Computed values

Compound, Space group, System, Theory, Remark, Calculated largest energy gap near the Fermi level [eV], Calculated E_LUMO − E_HOMO [eV], experimental value
ZnY2O4, "C2/m, No. 12", -, RS-DDH, -, 5.516, 5.516, -
TiNaCsO3, "Cmcm, No. 63", -, HSE, -, 5.241, 5.241, -
PtTeCl2, -, "neutral Te-on-Pt antisite defect (TePt) in a sheet, periodic cell with 32 atoms", WC, -, 1.542, 1.542, -
bismuth dioxide, "Pnna, No. 52", "As on the Bi site (AsBi) (site 1 of 2), 1 of 16 replaced", vdW-DF-cx, -, 1.090, 1.090, undoped BiO2 (C2/c): optical gap 2.0 eV (at an unstated temperature)
YTlSeTe, R3m, -, MS0, -, 1.175, 1.175, -
2H-SiC, P63mc, "Au substituting for Si, 2.78% Au", GGA-PBEsol, "doubtful: the moment doesn't fit the electron count, so bands are partly filled on this k-mesh", 1.242, 0.000, "undoped SiC (2H, P63mc): band gap 3.3 eV"
AgScNa2F6, "R3, No. 146", "neutral Ag-on-Na antisite defect (AgNa) (site 1 of 2), periodic cell with 30 atoms", HSE, -, 4.603, 4.603, -
Li2TiTeO6, R3, -, r²SCAN, -, 2.947, 2.947, Li2TiTeO6 (Pnn2): band gap 3.67 eV